Crystal; Space group; Case; Method; Remark; Result; experimental value
PbTaNO2; P4/mmm, No. 123; same cell size and shape as BaTaNO2; r2SCAN; doubtful; electron band mass 0.51 mₑ; -
Ag4Ba2SrCaBi4; C2/m, No. 12; -; PBEsol; -; Debye temperature ΘD from the average sound velocity 190.0 K; -
Ba4Zn2Al; R-3m, No. 166; -; MACE-MPA-0 (machine-learned potential); -; B0 19 GPa; -
Pb5SnZnSe7; R3m, No. 160; -; PET-OMAD-S (machine-learned potential); -; volume 26.5 Å3/atom; -
carbon disulfide; P4_2/mnm, No. 136; -; rVV10; -; volume 25.8 Å3/atom; -
Ru8Si; I4/mmm, No. 139; -; PBEsol; -; volume 13.3 Å3/atom; -
PbGeSi; P-3m1, No. 164; +1.2% biaxial strain parallel to (0001); HSE06; -; calculated band gap Eg 0.00 eV; -
LuAu2; P6/mmm; -; HSE06; -; DOS near EF (about ±0.4 eV) 0.493 states/eV per atom; -
Co7Ag; Fmm2, No. 42; +1% biaxial strain parallel to (001); PBEsol; -; "first-shell Ag bond distance (max.) 2.587 Å; strain perpendicular to the (001) plane -0.814 %"; -
LuScCu2O2Se2; P4mm, No. 99; -4.5% strain along [110], no Poisson relaxation; RS-DDH; -; "absorption edge at α = 10 μm⁻¹ 2.931 eV; reflectance (589 nm) 25.31 %; real part of the complex refractive index at 589 nm 3.025; extinction coefficient k at 589 nm 0.000; real part of the complex refractive index at 193 nm 2.867; extinction coefficient k at 193 nm 1.545"; -
Rb3K2AuSb2; R-3m; -; evGW0@r2SCAN; -; calculated band gap Eg 1.96 eV; -
Cd3Zn2STe4; Cm; -; OFR2; doubtful: it includes the strain energy of another functional's geometry; formation energy from the elements -0.52 eV/atom; -
LaPtGaN; P4/nmm, No. 129; -; PET-OMat-S (machine-learned potential); -; volume 17.9 Å3/atom; -
VSnSe3Te; C2/m, No. 12; same cell size and shape as VPtSe3Te; rev-vdW-DF2; -; "mean distance to the closest neighbouring atom 2.533 Å; mean Sn-site bond distance (CN = 6) 2.731 Å"; -
columbite cadmium metaniobate; -; -; r2SCAN; -; volume 12.5 Å3/atom; -
Mo3S4Se2; Cm, No. 8; at 6 GPa; GFN1-xTB (tight binding); -; hole effective mass mh* harmonically averaged over directions 0.781 mₑ; -
NbSn2S6; C2/m, No. 12; -; rev-vdW-DF2; -; volume 22.2 Å3/atom; -
indium bismuthide; P4/mmm, No. 123; at 1 GPa; r2SCAN; -; volume 29.2 Å3/atom; InBi (P4/nmm) at ambient pressure: volume 29.88 Å³/atom (diffraction)
Al5As3Se3; Pmm2, No. 25; -; SCAN+rVV10; doubtful: it includes the strain energy of another functional's geometry; formation energy from the elements -0.75 eV/atom; -
UAsTe; P4/nmm, No. 129; +1.5% biaxial strain parallel to (001); AM05+SOC; -; "DOS near EF (about ±0.2 eV) 1.896 states/eV per atom; maximum spin magnetic moment on a single atom 1.645 Bohr magnetons; maximum absolute site-resolved orbital moment m_orb 2.787 Bohr magnetons"; unstrained UAsTe (I4/mmm): ordered moment 1.29 μB (for U, neutron diffraction)
Zr2Ti2Ge3; C2/m; -; PET-OMat-S (machine-learned potential); -; volume 20.3 Å3/atom; -
In3B3N4As2; Amm2; -; r2SCAN+D3(BJ); -; "a 5.617 Å; lattice parameter b 2.855 Å; lattice constant c 24.71 Å; density 4.885 g/cm3; mean distance to the closest neighbouring atom 1.732 Å"; -
FrCs2Ag3Sb2; R-3m, No. 166; -; BEEF-vdW; -; volume 41.0 Å3/atom; -
WIr3Co2; C2/m, No. 12; -; MACE-MPA-0 (machine-learned potential); -; B0 284 GPa; -
Cd5ZnS4Te2; P3m1; -; PBEsol; -; formation energy from the elements -0.50 eV/atom; -
Sc6AsP4Bi; C2/m, No. 12; -; MACE-MPA-0 (machine-learned potential); -; "VRH shear modulus G 54.10 GPa; Hill-averaged Young's modulus 134.4 GPa; Poisson's ratio (Voigt–Reuss–Hill average) 0.242; aggregate compressional wave velocity VP 5.885 km s⁻¹; polycrystalline shear wave velocity 3.433 km s⁻¹; Debye temperature ΘD from the average sound velocity 414.7 K"; -
Li5PSe; P4/mmm; -; HSE12; doubtful; hole effective mass mh* harmonically averaged over directions 0.437 mₑ; -
Nb4Cu3Rh; Pmmm; -; PET-OMat-S (machine-learned potential); -; formation energy from the elements -0.04 eV/atom; -
Hg3Zn3SSe5; P3m1, No. 156; +1.2% biaxial strain parallel to (0001); r2SCAN; -; volume 25.9 Å3/atom; -
C14H14NiO16; P-1, No. 2; -; vdW-DF; -; calculated band gap Eg 1.63 eV; -
bismuth diselenide; P-1, No. 2; at 1 GPa; HSE12+SOC; -; calculated band gap Eg 0.44 eV; -
C4H3Cl2NS; P21/c; -; PET-OMAD-S+D3(BJ) (machine-learned potential); -; volume 13.5 Å3/atom; volume 15.05 Å³/atom (293 K, diffraction)